Computed values

PBE0@PBE gives Ge2SSe (Pmn21) a calculated E_g of 2.00 eV. Experiment gives Ge2SSe (alloy, Pnma) a band gap of 1.38 eV (polarised absorption and photoreflectance).
SevenNet-0 (machine-learned potential) gives LaBiAl2O6 (P-3m1) an elastic stiffness constant C44 of 100.6 GPa.
HSE06@PBE gives Ge3Si3N8 (C2) (-3% biaxial strain in the (100) plane) a calculated E_g of 4.52 eV.
DFT-PBEsol gives W3MoO12 (I4mm) ((001)-plane biaxial strain: -3%) (remark: doubtful: the gap is so narrow that the bands may be inverted) an average electron effective mass of 0.23 mₑ.
PW91 predicts that PtPdNi2Si4 (Pm) ((010)-plane biaxial strain: +1%) has a mean atomic volume of 14.0 A^3/atom.
DFT-PBE gives bismuth nickelate (R3c) ((11-20)-plane biaxial strain: +4.5%) a mean atomic volume of 12.3 A^3/atom.
DFT-PBE gives LuCo2SnGe (I4mm) a N(E) within ~0.2 eV of E_F of 0.581 states/eV per atom.
DFT-PBE gives RuNbO4 (Cmmm) (-0.8% [100] uniaxial strain) a calculated E_g of 0.00 eV.
rSCAN gives tetragonal NbRu (at a pressure of 6 GPa) a mean atomic volume of 15.4 A^3/atom. Experimentally, NbRu (P4/mmm) at ambient pressure has a volume of 15.88 Å³/atom (diffraction).
DFT-PBEsol gives Zr10Al7 (P-31m) a mean atomic volume of 20.0 A^3/atom.
DFT (LDA) predicts that PbCNi3 (Pm-3m) has a N(E) within ~0.2 eV of E_F of 0.655 states/eV per atom, a shear modulus (VRH average) of 53.88 GPa, an isotropic Young's modulus in the Voigt–Reuss–Hill (VRH) scheme of 149.2 GPa, an elastic stiffness constant C11 of 339.9 GPa, an elastic stiffness constant C12 of 151.6 GPa and an elastic stiffness constant C44 of 36.41 GPa.
MACE-MPA-0 (machine-learned potential) predicts that Na2MgCd (P63/mmc) (+4.5% uniaxial strain along [1-100], other dimensions held) (remark: without LO-TO splitting) has a highest-frequency Γ mode without LO–TO splitting of 174 cm-1.
optB88-vdW gives inverse perovskite Ba3PbO a bulk elastic modulus of 39 GPa.
PBE+D3 predicts that Al2TeSe (R3m) has an average electron effective mass of 0.38 mₑ.
HSE03 predicts that SrMn2As2 (P-3m1) (spins ferromagnetic) has a largest local spin magnetic moment μ_spin of 4.114 Bohr magnetons. Experiment gives SrMn2As2 (trigonal CaAl2Si2-type, P-3m1) an ordered moment of 3.6 μB (for Mn, neutron diffraction).
DFT-PBE gives wurtzite AlN (P63mc) (at 6 GPa) a lowest q = 0 optical phonon frequency ν_opt (minus sign if imaginary) of 235.6 cm-1, an average electronic part of the relative permittivity of 4.505, a static refractive index n(0) averaged over directions of 2.122 and a birefringence n_∥ − n_⊥ relative to the optic axis of 0.052. When AlN (P63mc) at ambient pressure is measured, the electronic permittivity is 4.6 and the refractive index is 2.15 (at 413.3 nm).
rev-vdW-DF2 gives Pb2Ge2SSe7 (Cm) (on the lattice of Sn2Ge2SSe7) an average nearest-neighbor distance of 2.609 Å and an average distance from the Pb site to its 6 nearest neighbors of 2.811 Å.
DFT-PBEsol gives CuPt-ordered Ga2PAs (R3m) (+2% equibiaxial strain in (0001), other strain components zero) (remark: without LO-TO splitting) a highest-frequency Γ mode without LO–TO splitting of 340 cm-1.
rev-vdW-DF2 predicts that tungsten disulfide (Pa-3) has a ρ of 8.031 g/cm^3, an average nearest-neighbor distance of 2.421 Å, a cell parameter a of 5.897 Å and a shortest interatomic distance involving W of 2.421 Å. Experimentally, WS2 (tungstenite, hexagonal, P63/mmc) has a density of 7.733 g/cm³ (299 K, X-ray cell volume).
DFT-PBEsol gives SiWO5 (I4mm) (at 5 GPa) a change in cell volume of -3.033 %.
PET-OMAD-S (machine-learned potential) gives BiSbSe3 (Cc) ((100)-plane biaxial strain: -1%) (remark: doubtful: it relaxed to a cell whose proportions differ from the given one's by over 8%) a mean atomic volume of 26.6 A^3/atom.
DFT-PBEsol predicts that GeSi2 (P-3m1) (+2% biaxial strain in the (0001) plane, other dimensions held) has a lowest q = 0 optical phonon frequency ν_opt (minus sign if imaginary) of 67.32 cm-1.
DFT-PBE predicts that Zn2SnSiO6 (R3) has a lowest q = 0 optical phonon frequency ν_opt (minus sign if imaginary) of 90.05 cm-1.
PET-OMat-S (machine-learned potential) gives LaCu2In (Fm-3m) a mean atomic volume of 20.3 A^3/atom. Measurements on it find a volume of 20.04 Å³/atom (diffraction).
DFT-PBEsol predicts that CrMoAl8 (C2/m) has a ρ of 4.093 g/cm^3, an average nearest-neighbor distance of 2.643 Å, a cell parameter a of 9.249 Å, a length of lattice vector b of 3.514 Å, a unit cell dimension c of 9.089 Å and a lattice angle β of the conventional cell of 92.24 deg.
SevenNet-l3i5 (machine-learned potential) gives Na6Se2O8FCl (Fm-3m) a bulk elastic modulus of 37 GPa.
DFT-PBEsol gives In5Cl9 (R-3c) ((0001)-plane biaxial strain: +1.2%) an average electron effective mass of 0.58 mₑ.
GW (G0W0 from PBE) gives antiperovskite Na3OCl a calculated E_g of 4.36 eV.
PET-MAD-S 1.6 (machine-learned potential) predicts that LiPF4 (P-43m) (remark: without LO-TO splitting) has a highest-frequency Γ mode without LO–TO splitting of 512 cm-1.
DFT-PBE predicts that V2HfCN2 (P3m1) has a ΔE_f of -1.00 eV per atom.
PBE+D3(BJ) gives In4Te2SeS (P3m1) a mean atomic volume of 31.2 A^3/atom.
SCAN predicts that MgCu3S2Se2 (P3m1) (remark: doubtful: it includes the strain energy of another functional's geometry) has a ΔE_f of -0.44 eV per atom.